DFT (LDA) predicts that CuGeSiTa (space group P4/nmm, No. 129) (using the HfCuGeSi cell parameters) has a DOS near E_F (about ±0.2 eV) of 0.238 states/eV per atom.
DFT-PBEsol predicts that K6Au2IBr3 (space group C2) has a lowest optical phonon frequency at Γ (imaginary shown as negative) of 31.44 cm⁻¹, an ε_∞ (isotropic average) of 3.107 and an isotropically averaged refractive index n(λ → ∞) of 1.763.
DFT (r2SCAN) gives AlCdInSe4 (space group I-4, No. 82) (remark: doubtful) an orientationally averaged effective hole mass (harmonic average) of 0.405 m₀.
DFT (r2SCAN) predicts that Al2CuW3 (space group P2/m, No. 10) has a DOS near E_F (about ±0.2 eV) of 0.471 states/eV per atom, a Drude plasma energy ħω_p averaged over directions of 5.585 eV and a direction-averaged ρλ of 10.36 10⁻¹⁶ Ω m².
DFT (r2SCAN) gives LiO8 (space group Cm, No. 8) (external pressure of 6 GPa) a theoretical bandgap energy of 0.00 eV.
hybrid DFT (HSE06) gives AgSbF6 (space group R-3) an atomic volume of 19.6 Å^3/atom. When AgSbF6 (Ia-3) is measured, the volume is 14.93 Å³/atom (diffraction).
DFT (r2SCAN) gives Ag2Mg2P4Sr3 (space group P-3m1, No. 164) (ε_biax = +2% in the (10-10) plane) a lowest optical phonon frequency at Γ (imaginary shown as negative) of 51.96 cm⁻¹.
MACE-MPA-0 (machine-learned potential) gives ZrSi2-type Ge2Hf (remark: without LO-TO splitting) an ω_max(Γ) of 216 cm⁻¹.